Computed values

| Formula | Symmetry | System | Theory | Remark | Result | experiment |
|---|---|---|---|---|---|---|
| BeO | P42/mnm | +2% biaxial strain in the (110) plane | HSE06 | - | calculated lowest direct band-gap energy E_dir 8.692 eV | unstrained BeO (wurtzite, P63mc): band gap = 10.6 eV |
| 2H-CuAlO2 | P63/mmc | - | PBE0 | - | calculated lowest direct band-gap energy E_dir 4.653 eV | - |
| Zn3MgCd2S6 | P1, no. 1 | - | HSEsol | - | calculated lowest direct band-gap energy E_dir 2.841 eV | - |
| HgCaSrF6 | Imm2, no. 44 | - | HSE06 | - | calculated lowest direct band-gap energy E_dir 5.072 eV | - |
| AuLa2LiO2Se2 | P-4m2, no. 115 | - | r²SCAN+D3(BJ)-ATM | - | calculated lowest direct band-gap energy E_dir 1.641 eV | - |
| Hg3Cd4MgS8 | P3m1, no. 156 | - | HSE06 | - | calculated lowest direct band-gap energy E_dir 1.326 eV | - |
| CdMg2O3 | P-3m1, no. 164 | +0.8% biaxial strain in the (10-10) plane | PBEsol | - | calculated lowest direct band-gap energy E_dir 2.066 eV | - |
| ordered InTe0.5S0.5 | Pmn21, no. 31 | - | r²SCAN+D4 | - | calculated lowest direct band-gap energy E_dir 1.590 eV | - |
| In4ZnSb4S | R3m, no. 160 | - | HSE06 | - | calculated lowest direct band-gap energy E_dir 0.262 eV | - |
| HgCdZnMgSe4 | I-4, no. 82 | - | GW (G0W0@r²SCAN) | - | calculated lowest direct band-gap energy E_dir 1.830 eV | - |
| LiNa3Cs2AsP | Pm, no. 6 | - | HSE06 | - | calculated lowest direct band-gap energy E_dir 0.956 eV | - |
| ordered PbS0.8Se0.2 | R3m, no. 160 | - | HSE06 | - | calculated lowest direct band-gap energy E_dir 2.573 eV | - |
| 2H delafossite silver indium oxide | - | - | vdW-DF3-opt2 | - | calculated lowest direct band-gap energy E_dir 0.958 eV | AgInO2 (3-layer polytype, R-3m): smallest direct gap = 3.0 eV (powder, diffuse reflectance) |
| SnHf2S4Se2 | P-3m1, no. 164 | +5.4% shear strain between [0001] and [1-100] | DD-r²SCANH | - | calculated lowest direct band-gap energy E_dir 1.999 eV | - |
| CuNa2CsO2 | I4/mmm, no. 139 | - | LC-ωPBE | - | calculated lowest direct band-gap energy E_dir 8.928 eV | - |
| Li2RbBN2 | I4/mmm, no. 139 | on the lattice of KLi2BN2 | HSE06 | - | calculated lowest direct band-gap energy E_dir 4.971 eV | - |
| LiNbO3-type MgTiO3 | R3c | -1.5% uniaxial strain along [0001] | PBEsol+U | - | calculated lowest direct band-gap energy E_dir 3.882 eV | unstrained MgTiO3 (geikielite, R-3): band gap = 3.7 eV |
| wurtzite cadmium selenide | - | -0.5% biaxial strain in the (10-10) plane | HSE06 | - | calculated lowest direct band-gap energy E_dir 1.581 eV | unstrained CdSe (P63mc): band gap = 1.7 eV (300 K) |
| ordered SnS1.25Se0.75 | Pm, no. 6 | - | HSE06+D3(BJ) | - | calculated lowest direct band-gap energy E_dir 1.744 eV; hole effective mass m_h* harmonically averaged over directions 0.533 m_0 | SnS1.25Se0.75 (alloy, P-3m1): optical gap = 1.71 eV (300 K, piezoreflectance) |
| Ga4CdP4Se | R3m, no. 160 | +1% uniaxial strain along [0001] | r2SCAN | - | calculated lowest direct band-gap energy E_dir 1.621 eV | - |
| LiIrTe2 | P-3m1 | +4.5% shear strain between [11-20] and [1-100] | HSE06 | - | calculated lowest direct band-gap energy E_dir 0.971 eV; elastic strain energy 7.723 meV per atom; stress in shear 2.530 GPa | - |
| PbO2 (lead dioxide) | C2/m, no. 12 | +3% uniaxial strain along [010] | HSE06 | doubtful | calculated lowest direct band-gap energy E_dir 0.907 eV | - |
| SnPb3S4 | Amm2, no. 38 | - | HSE06 | - | calculated lowest direct band-gap energy E_dir 1.450 eV | - |
| In3AlP2As2 | R3m | - | HSE06 | - | calculated lowest direct band-gap energy E_dir 1.211 eV | - |
| ordered In0.5Al0.5N | R-3m, no. 166 | at 5 GPa | LDA | - | calculated lowest direct band-gap energy E_dir 2.299 eV | In0.5Al0.5N (alloy, wurtzite, P63mc): optical gap = 2.56 eV (film, sputtered on sapphire, degenerate n-type 10^20-10^21 cm-3, Burstein-Moss shifted) |
| β-selenium dioxide | Pmc21, no. 26 | +1.6% biaxial strain in the (001) plane, other dimensions held | GW (G0W0@r²SCAN) | - | calculated lowest direct band-gap energy E_dir 5.793 eV | - |
| SrCa3Te2S2 | Cmmm | -0.75% biaxial strain in the (001) plane | r²SCANh+SOC | - | calculated lowest direct band-gap energy E_dir 2.583 eV | - |
| CdCs2Te2 | Ibam, no. 72 | - | TPSSh | - | calculated lowest direct band-gap energy E_dir 2.821 eV | - |
| Zn4Sn3GeN8 | P1 | - | HSE12s | - | calculated lowest direct band-gap energy E_dir 2.058 eV | - |
| GeBi2Te4 | R-3m, no. 166 | +1.5% uniaxial strain along [1-100] | optB86b-vdW | - | calculated lowest direct band-gap energy E_dir 0.589 eV | unstrained GeBi2Te4 (R-3m): band gap = 0.2 eV (0 K) |
| Mg2Ba3As4 | C2/m, no. 12 | - | HLE17 | - | calculated lowest direct band-gap energy E_dir 0.213 eV | - |
| AlYN2 | P3m1, no. 156 | +1.5% uniaxial strain along [1-100] | DD-RSH-CAM | - | calculated lowest direct band-gap energy E_dir 3.748 eV | - |